Calculated properties

hexagonal YH₃O₃ (P6₃/m) was studied in PBEsol, where its volume equals 8 Å³/atom. In the lab, YH3O3 (P63/m) shows a volume of 8.59 Å³/atom (diffraction). S replacing Se (site 2 of 2) in Y₄InSe₃ (I4/mmm) (sublattice concentration 1/15) was studied in r2SCAN, where its substitution energy equals -0.3 eV. Within HSE06, Zn replacing Ge (next to 3 Hf and 6 Rh) in HfRhGe (P31m) (sublattice concentration 1/9) is found to have a substitution energy of 0.8 eV. Within PBEsol, a neutral Ru antisite on the Bi site in Zr₆RuBi₂ (P31m) (27-atom simulation cell, with respect to the elemental phases) is found to have a defect formation energy of 1.4 eV. Within PBEsol+D3(BJ), CsMgKTe2 (C2/m) (remark: doubtful: it includes the strain energy of another functional's geometry) is found to have an energy of formation of -0.9 eV/atom. Within r2SCAN, Ti2WCu (P4/mmm) is found to have an energy of formation of -0.1 eV/atom. In substituting for Au (site 1 of 2) in Pd12Au3Sb (P4/mmm) (1 in 6) was studied in vdW-DF2 (remark: doubtful: it includes the strain energy of another functional's geometry), where its substitution energy equals -1.3 eV. Within optB86b-vdW, Al replacing Zn (next to 1 Ge and 4 Zn) in Sr₂Zn₅Ge₃ (Cmm2) (sublattice concentration 1/15) is found to have a density of states within about 0.4 eV of the Fermi level of 0.249 states/eV per atom. Within r2SCAN, K replacing Nb in calcium pyroniobate (Ca₂Nb₂O₇) (Fd3̄m) (sublattice concentration 1/8) is found to have a substitution energy of 12.8 eV. Within HSE06, Au replacing Mn in orthorhombic MnAl₆ (sublattice concentration 1/4) is found to have a density of states within about 0.4 eV of the Fermi level of 0.250 states/eV per atom. Within GW (G0W0 from r2SCAN), a nanosheet of InSbSeTe₂ (R3̄m) (number of layers: 1) is found to have a calculated smallest direct gap of 1.464 eV. Within HSE06, TaRh₂ (0 0 1) (Pnma) (film 12.3 angstroms in thickness) is found to have a density of states within about 0.2 eV of the Fermi level of 0.413 states/eV per atom.